Simulation summary

Crystal  Space group  System  Theory  Volume [Å³ per atom]  experiment
ZrSnTe4  No. 164  -0.5% biaxial strain in the (0001) plane  rVV10  32  -
4H-SiC  P63mc  +2.25% biaxial strain in the (0001) plane  PET-OMat-S (machine-learned potential)  11  unstrained SiC (24-layer polytype, R3m): volume 10.37 Å³/atom (diffraction)